Computed values

Within SevenNet-0 (machine-learned potential), Si5C3Ge2 in R3m is found to have a VRH shear modulus G of 33.91 GPa, an isotropic Young's modulus in the Voigt–Reuss–Hill (VRH) scheme of 92.16 GPa, an elastic constant C11 of 155.2 GPa, an elastic constant C12 of 57.80 GPa, an elastic constant C13 of 102.5 GPa and an elastic constant C33 of 165.5 GPa.
Within PBE0@PBE, the (10-10) surface plane of wurtzite CdTe in P6_3mc (12.1 Å film) is found to have a theoretical band-gap energy of 2.5 eV. When CdTe (P63mc) is measured, the band gap is 1.47 eV (film, UV-Vis absorption).
Within r2SCAN+SOC, the (0001) surface of Ni2In3 in P-3m1 (21.5 Å film) is found to have a work function of 4.3 eV.
Within LAK, the (11-20) surface plane of YLaO3 in P3m1 (7.6 Å film) is found to have an EA of 1.2 eV.
A (110) film of CuZn (about 8 Å thick, with Ti for the outermost Cu) was studied in LDA, where its work function equals 4.8 eV.
β-Si3N4 in P6_3/m was studied in PBE+D3(BJ) (remark: doubtful: it includes the strain energy of another functional's geometry), where its ΔHf equals -1.2 eV atom⁻¹. Experiment gives Si3N4 (P63/m) a formation enthalpy of -828 kJ/mol, or -1.226 eV/atom (powder, 298.15 K, fluorine combustion calorimetry).
The (11-20) surface plane of In2CO in R3m (9.2 Å film) was studied in PBE, where its specific surface energy equals 0.9 J/m2.
Within r2SCAN, the (100) surface plane of Sn2SiGe3 in Imm2 (8.3 Å film, hydrogen-capped) is found to have an EA of 3.8 eV.
Within PET-OMat-S (machine-learned potential), Si_Ga in CsCl-type GaIr (1 in 16) is found to have a ΔE_sub of 0.1 eV.
Within MACE-MPA-0 (machine-learned potential), the (10-10) surface plane of SnAuY in P6_3mc (16.3 Å film) is found to have a specific surface energy of 1.1 J/m2.
Within PBEsol, As substituting for Ge (site 6 of 6) in SiGe in P1 (1 in 24) (remark: doubtful: it includes the strain energy of another functional's geometry) is found to have a ΔE_sub of 0.4 eV.
Within PBE+D3(BJ), V_S^0 (site 7 of 8) in Sn2ReMoS8 in P3m1 (36-atom cell, from the pure elements) is found to have a formation enthalpy of 1.2 eV.